At the DFT (r2SCAN) level, CuPt-ordered InGaP2 shows a r2SCAN phonon thermal conductivity in the a direction at 300 K from Boltzmann transport theory of 45.95 W/(m·K), a lattice thermal conductivity along the b axis at 300 K (BTE, r2SCAN) of 45.95 W/(m·K), a c-axis κ_lat at 300 K from first-principles Boltzmann transport (r²SCAN) of 42.46 W/(m·K), a mean free path above which phonons carry half of the heat at 300 K (Boltzmann transport, r²SCAN) of 333.8 nm, a direction-averaged phonon thermal conductivity of the isotopically pure crystal at 300 K from the Boltzmann transport equation with r2SCAN of 45.98 W/(m·K) and a four-phonon scattering fraction for heat-carrying modes at 300 K from the Boltzmann transport equation with r2SCAN of 20.0 %.

At the r2SCAN+rVV10 level, alpha-germanium monosulfide shows a r2SCAN phonon thermal conductivity in the a direction at 300 K from Boltzmann transport theory of 1.90 W/(m·K), a lattice thermal conductivity along the b axis at 300 K (BTE, r2SCAN) of 11.03 W/(m·K), a c-axis κ_lat at 300 K from first-principles Boltzmann transport (r²SCAN) of 4.26 W/(m·K), a mean free path above which phonons carry half of the heat at 300 K (Boltzmann transport, r²SCAN) of 24.4 nm, a direction-averaged phonon thermal conductivity of the isotopically pure crystal at 300 K from the Boltzmann transport equation with r2SCAN of 6.04 W/(m·K) and a four-phonon scattering fraction for heat-carrying modes at 300 K from the Boltzmann transport equation with r2SCAN of 8.3 %. In experiments on it, the thermal conductivity is 2 W/(m K) (single crystal, 298 K, approximate).

At the DFT (r2SCAN) level, Sc3NS3 (Pnma) shows a r2SCAN phonon thermal conductivity in the a direction at 300 K from Boltzmann transport theory of 2.10 W/(m·K), a lattice thermal conductivity along the b axis at 300 K (BTE, r2SCAN) of 5.91 W/(m·K), a c-axis κ_lat at 300 K from first-principles Boltzmann transport (r²SCAN) of 2.24 W/(m·K), a mean free path above which phonons carry half of the heat at 300 K (Boltzmann transport, r²SCAN) of 11.9 nm, a direction-averaged phonon thermal conductivity of the isotopically pure crystal at 300 K from the Boltzmann transport equation with r2SCAN of 3.43 W/(m·K) and a four-phonon scattering fraction for heat-carrying modes at 300 K from the Boltzmann transport equation with r2SCAN of 6.6 %.

According to DFT (r2SCAN), CuAl2AsSe2 (I-4m2) has a r2SCAN phonon thermal conductivity in the a direction at 300 K from Boltzmann transport theory of 9.98 W/(m·K), a lattice thermal conductivity along the b axis at 300 K (BTE, r2SCAN) of 9.98 W/(m·K), a c-axis κ_lat at 300 K from first-principles Boltzmann transport (r²SCAN) of 4.75 W/(m·K), a mean free path above which phonons carry half of the heat at 300 K (Boltzmann transport, r²SCAN) of 90.6 nm, a direction-averaged phonon thermal conductivity of the isotopically pure crystal at 300 K from the Boltzmann transport equation with r2SCAN of 8.35 W/(m·K) and a four-phonon scattering fraction for heat-carrying modes at 300 K from the Boltzmann transport equation with r2SCAN of 16.4 %.

According to DFT (r2SCAN), In2SiO5 (Pnnm) has a r2SCAN phonon thermal conductivity in the a direction at 300 K from Boltzmann transport theory of 4.67 W/(m·K), a lattice thermal conductivity along the b axis at 300 K (BTE, r2SCAN) of 7.09 W/(m·K), a c-axis κ_lat at 300 K from first-principles Boltzmann transport (r²SCAN) of 7.38 W/(m·K), a mean free path above which phonons carry half of the heat at 300 K (Boltzmann transport, r²SCAN) of 63.4 nm, a direction-averaged phonon thermal conductivity of the isotopically pure crystal at 300 K from the Boltzmann transport equation with r2SCAN of 6.40 W/(m·K) and a four-phonon scattering fraction for heat-carrying modes at 300 K from the Boltzmann transport equation with r2SCAN of 7.0 %.

According to r2SCAN+rVV10, Ca2TeS (R3m) has a r2SCAN phonon thermal conductivity in the a direction at 300 K from Boltzmann transport theory of 3.69 W/(m·K), a lattice thermal conductivity along the b axis at 300 K (BTE, r2SCAN) of 3.69 W/(m·K), a c-axis κ_lat at 300 K from first-principles Boltzmann transport (r²SCAN) of 1.25 W/(m·K), a mean free path above which phonons carry half of the heat at 300 K (Boltzmann transport, r²SCAN) of 11.5 nm, a direction-averaged phonon thermal conductivity of the isotopically pure crystal at 300 K from the Boltzmann transport equation with r2SCAN of 2.90 W/(m·K) and a four-phonon scattering fraction for heat-carrying modes at 300 K from the Boltzmann transport equation with r2SCAN of 12.3 %.

According to DFT (r2SCAN), KAlTe2 (I4/mcm) has a r2SCAN phonon thermal conductivity in the a direction at 300 K from Boltzmann transport theory of 0.84 W/(m·K), a lattice thermal conductivity along the b axis at 300 K (BTE, r2SCAN) of 0.84 W/(m·K), a c-axis κ_lat at 300 K from first-principles Boltzmann transport (r²SCAN) of 3.90 W/(m·K), a mean free path above which phonons carry half of the heat at 300 K (Boltzmann transport, r²SCAN) of 10.6 nm, a direction-averaged phonon thermal conductivity of the isotopically pure crystal at 300 K from the Boltzmann transport equation with r2SCAN of 1.88 W/(m·K) and a four-phonon scattering fraction for heat-carrying modes at 300 K from the Boltzmann transport equation with r2SCAN of 22.2 %.

According to DFT (r2SCAN), Ga2GeS (I-42d) has a r2SCAN phonon thermal conductivity in the a direction at 300 K from Boltzmann transport theory of 9.36 W/(m·K), a lattice thermal conductivity along the b axis at 300 K (BTE, r2SCAN) of 9.36 W/(m·K), a c-axis κ_lat at 300 K from first-principles Boltzmann transport (r²SCAN) of 9.29 W/(m·K), a mean free path above which phonons carry half of the heat at 300 K (Boltzmann transport, r²SCAN) of 108.0 nm, a direction-averaged phonon thermal conductivity of the isotopically pure crystal at 300 K from the Boltzmann transport equation with r2SCAN of 9.50 W/(m·K) and a four-phonon scattering fraction for heat-carrying modes at 300 K from the Boltzmann transport equation with r2SCAN of 7.8 %.

At the DFT (r2SCAN) level, Sc3AlO6 (R-3) shows a r2SCAN phonon thermal conductivity in the a direction at 300 K from Boltzmann transport theory of 18.21 W/(m·K), a lattice thermal conductivity along the b axis at 300 K (BTE, r2SCAN) of 18.21 W/(m·K), a c-axis κ_lat at 300 K from first-principles Boltzmann transport (r²SCAN) of 16.07 W/(m·K), a mean free path above which phonons carry half of the heat at 300 K (Boltzmann transport, r²SCAN) of 59.9 nm, a direction-averaged phonon thermal conductivity of the isotopically pure crystal at 300 K from the Boltzmann transport equation with r2SCAN of 17.50 W/(m·K) and a four-phonon scattering fraction for heat-carrying modes at 300 K from the Boltzmann transport equation with r2SCAN of 2.3 %.

According to DFT (r2SCAN), Mg3MnTe4 (P-4m2) (remark: without scattering by spins) has a r2SCAN phonon thermal conductivity in the a direction at 300 K from Boltzmann transport theory of 12.26 W/(m·K), a lattice thermal conductivity along the b axis at 300 K (BTE, r2SCAN) of 12.26 W/(m·K), a c-axis κ_lat at 300 K from first-principles Boltzmann transport (r²SCAN) of 12.02 W/(m·K), a direction-averaged phonon thermal conductivity of the isotopically pure crystal at 300 K from the Boltzmann transport equation with r2SCAN of 12.59 W/(m·K) and a max. principal κL (300 K, BTE, r2SCAN) of 12.26 W/(m·K).

At the r2SCAN+rVV10 level, RbZn4P3 (P4/mmm) shows a r2SCAN phonon thermal conductivity in the a direction at 300 K from Boltzmann transport theory of 3.09 W/(m·K), a lattice thermal conductivity along the b axis at 300 K (BTE, r2SCAN) of 3.09 W/(m·K), a c-axis κ_lat at 300 K from first-principles Boltzmann transport (r²SCAN) of 1.11 W/(m·K), a mean free path above which phonons carry half of the heat at 300 K (Boltzmann transport, r²SCAN) of 18.7 nm, a direction-averaged phonon thermal conductivity of the isotopically pure crystal at 300 K from the Boltzmann transport equation with r2SCAN of 2.46 W/(m·K) and a four-phonon scattering fraction for heat-carrying modes at 300 K from the Boltzmann transport equation with r2SCAN of 15.1 %.

According to r2SCAN+rVV10, In4Te3 (tetraindium tritelluride) (Pnnm) has a r2SCAN phonon thermal conductivity in the a direction at 300 K from Boltzmann transport theory of 0.61 W/(m·K), a lattice thermal conductivity along the b axis at 300 K (BTE, r2SCAN) of 0.49 W/(m·K), a c-axis κ_lat at 300 K from first-principles Boltzmann transport (r²SCAN) of 0.91 W/(m·K), a mean free path above which phonons carry half of the heat at 300 K (Boltzmann transport, r²SCAN) of 29.5 nm, a direction-averaged phonon thermal conductivity of the isotopically pure crystal at 300 K from the Boltzmann transport equation with r2SCAN of 0.67 W/(m·K) and a four-phonon scattering fraction for heat-carrying modes at 300 K from the Boltzmann transport equation with r2SCAN of 17.0 %.

According to DFT (r2SCAN), BaCu2GeSe4 (P3121) has a r2SCAN phonon thermal conductivity in the a direction at 300 K from Boltzmann transport theory of 1.38 W/(m·K), a lattice thermal conductivity along the b axis at 300 K (BTE, r2SCAN) of 1.38 W/(m·K), a c-axis κ_lat at 300 K from first-principles Boltzmann transport (r²SCAN) of 1.43 W/(m·K), a mean free path above which phonons carry half of the heat at 300 K (Boltzmann transport, r²SCAN) of 52.9 nm, a direction-averaged phonon thermal conductivity of the isotopically pure crystal at 300 K from the Boltzmann transport equation with r2SCAN of 1.40 W/(m·K) and a four-phonon scattering fraction for heat-carrying modes at 300 K from the Boltzmann transport equation with r2SCAN of 6.9 %.

According to r2SCAN+rVV10, Al2AsP (P-4m2) has a r2SCAN phonon thermal conductivity in the a direction at 300 K from Boltzmann transport theory of 69.11 W/(m·K), a lattice thermal conductivity along the b axis at 300 K (BTE, r2SCAN) of 69.11 W/(m·K), a c-axis κ_lat at 300 K from first-principles Boltzmann transport (r²SCAN) of 54.48 W/(m·K), a mean free path above which phonons carry half of the heat at 300 K (Boltzmann transport, r²SCAN) of 443.8 nm, a direction-averaged phonon thermal conductivity of the isotopically pure crystal at 300 K from the Boltzmann transport equation with r2SCAN of 64.23 W/(m·K) and a four-phonon scattering fraction for heat-carrying modes at 300 K from the Boltzmann transport equation with r2SCAN of 8.0 %.

According to DFT (r2SCAN), monoclinic double perovskite Sr2CaMoO6 has a r2SCAN phonon thermal conductivity in the a direction at 300 K from Boltzmann transport theory of 2.18 W/(m·K), a lattice thermal conductivity along the b axis at 300 K (BTE, r2SCAN) of 2.16 W/(m·K), a c-axis κ_lat at 300 K from first-principles Boltzmann transport (r²SCAN) of 2.53 W/(m·K), a mean free path above which phonons carry half of the heat at 300 K (Boltzmann transport, r²SCAN) of 25.9 nm, a direction-averaged phonon thermal conductivity of the isotopically pure crystal at 300 K from the Boltzmann transport equation with r2SCAN of 2.32 W/(m·K) and a four-phonon scattering fraction for heat-carrying modes at 300 K from the Boltzmann transport equation with r2SCAN of 10.4 %.

At the DFT (r2SCAN) level, AgInTe2 (silver indium telluride) (I-42d) shows a r2SCAN phonon thermal conductivity in the a direction at 300 K from Boltzmann transport theory of 1.83 W/(m·K), a lattice thermal conductivity along the b axis at 300 K (BTE, r2SCAN) of 1.83 W/(m·K), a c-axis κ_lat at 300 K from first-principles Boltzmann transport (r²SCAN) of 2.01 W/(m·K), a mean free path above which phonons carry half of the heat at 300 K (Boltzmann transport, r²SCAN) of 138.1 nm, a direction-averaged phonon thermal conductivity of the isotopically pure crystal at 300 K from the Boltzmann transport equation with r2SCAN of 1.89 W/(m·K) and a four-phonon scattering fraction for heat-carrying modes at 300 K from the Boltzmann transport equation with r2SCAN of 30.1 %. As measured, it has a thermal conductivity of 2.05 W/(m K) (polycrystal, 295 K, laser flash) and a thermal conductivity of 1.57 W/(m K) (polycrystal, 295 K, less the electrons' part, laser flash).